Computed values

crystal & symmetry & case & theory & result & measured \\
\hline
Ni2VO3(PO4) & Cm & at 600 K & r2SCAN+U & lattice thermal conductivity κ_L 2.0 W/m·K; phonon thermal conductivity of the isotopically pure crystal 2.0 W/m·K; lattice thermal conductivity at a grain size of 100 nm 1.8 W/m·K; lattice thermal diffusivity 0.61 mm²/s; C_V/V 3.32 MJ/(m³ K); heat-capacity-weighted anharmonic phonon linewidth as a percentage of frequency 7.0 & - \\
Sm2O2Se & P-3m1, No. 164 & for T = 300 K & r2SCAN & lattice thermal conductivity κ_L 13 W/m·K; phonon thermal conductivity of the isotopically pure crystal 15 W/m·K; lattice thermal conductivity at a grain size of 100 nm 8.4 W/m·K; lattice thermal diffusivity 6.9 mm²/s; C_V/V 1.94 MJ/(m³ K); heat-capacity-weighted anharmonic phonon linewidth as a percentage of frequency 1.2 & - \\
Li2B2S5 & Cmcm, No. 63 & for T = 300 K & r2SCAN & lattice thermal conductivity along the a axis 2.5 W/m·K; b-direction phonon thermal conductivity k_ph 1.8 W/m·K; c-axis lattice thermal conductivity 2.5 W/m·K & - \\
PtRhF6 & P-1 & at 600 K & r2SCAN & lattice thermal conductivity κ_L 5.0 W/m·K; phonon thermal conductivity of the isotopically pure crystal 5.0 W/m·K; lattice thermal conductivity at a grain size of 100 nm 4.3 W/m·K; lattice thermal diffusivity 1.6 mm²/s; C_V/V 3.16 MJ/(m³ K); heat-capacity-weighted anharmonic phonon linewidth as a percentage of frequency 5.5 & - \\
Ag2Zn(CO3)2 & R-3, No. 148 & for T = 300 K & r2SCAN & lattice thermal conductivity κ_L 1.2 W/m·K; phonon thermal conductivity of the isotopically pure crystal 1.2 W/m·K; lattice thermal conductivity at a grain size of 100 nm 1.1 W/m·K; lattice thermal diffusivity 0.48 mm²/s; C_V/V 2.55 MJ/(m³ K); heat-capacity-weighted anharmonic phonon linewidth as a percentage of frequency 7.7 & - \\
zircon-type HfSiO4 & - & for T = 300 K & r2SCAN & lattice thermal conductivity along the a axis 19 W/m·K; b-direction phonon thermal conductivity k_ph 19 W/m·K; c-axis lattice thermal conductivity 22 W/m·K & thermal conductivity 11 W/(m K) (polycrystal, 295 K) \\
SrZnSb & C2/m, No. 12 & for T = 300 K & r2SCAN+rVV10 & lattice thermal conductivity κ_L 2.3 W/m·K; phonon thermal conductivity of the isotopically pure crystal 2.3 W/m·K; lattice thermal conductivity at a grain size of 100 nm 1.6 W/m·K; lattice thermal diffusivity 1.7 mm²/s; C_V/V 1.39 MJ/(m³ K); heat-capacity-weighted anharmonic phonon linewidth as a percentage of frequency 2.1 & - \\
TlSrVO4 & P212121, No. 19 & for T = 300 K & r2SCAN & lattice thermal conductivity κ_L 0.89 W/m·K; phonon thermal conductivity of the isotopically pure crystal 0.89 W/m·K; lattice thermal conductivity at a grain size of 100 nm 0.80 W/m·K; lattice thermal diffusivity 0.42 mm²/s; C_V/V 2.10 MJ/(m³ K); heat-capacity-weighted anharmonic phonon linewidth as a percentage of frequency 4.5 & - \\
MgCoO2 & P21/m, No. 11 & for T = 600 K & r2SCAN+U & lattice thermal conductivity κ_L 6.9 W/m·K; phonon thermal conductivity of the isotopically pure crystal 6.9 W/m·K; lattice thermal conductivity at a grain size of 100 nm 5.2 W/m·K; lattice thermal diffusivity 1.7 mm²/s; C_V/V 4.10 MJ/(m³ K); heat-capacity-weighted anharmonic phonon linewidth as a percentage of frequency 3.5 & - \\
cubic spinel CoFe2O4 & - & for T = 600 K & r2SCAN+U & lattice thermal conductivity κ_L 9.8 W/m·K; phonon thermal conductivity of the isotopically pure crystal 9.8 W/m·K; lattice thermal conductivity at a grain size of 100 nm 5.7 W/m·K; lattice thermal diffusivity 2.7 mm²/s; C_V/V 3.58 MJ/(m³ K); heat-capacity-weighted anharmonic phonon linewidth as a percentage of frequency 3.9 & - \\
YMnS3 & Pnma, No. 62 & for T = 300 K & r2SCAN & lattice thermal conductivity along the a axis 1.6 W/m·K; b-direction phonon thermal conductivity k_ph 1.9 W/m·K; c-axis lattice thermal conductivity 1.6 W/m·K & - \\
SrZnAsO & P-3m1 & at 300 K & r2SCAN & lattice thermal conductivity κ_L 8.3 W/m·K; phonon thermal conductivity of the isotopically pure crystal 8.4 W/m·K; lattice thermal conductivity at a grain size of 100 nm 4.7 W/m·K; lattice thermal diffusivity 4.3 mm²/s; C_V/V 1.92 MJ/(m³ K); heat-capacity-weighted anharmonic phonon linewidth as a percentage of frequency 2.1 & - \\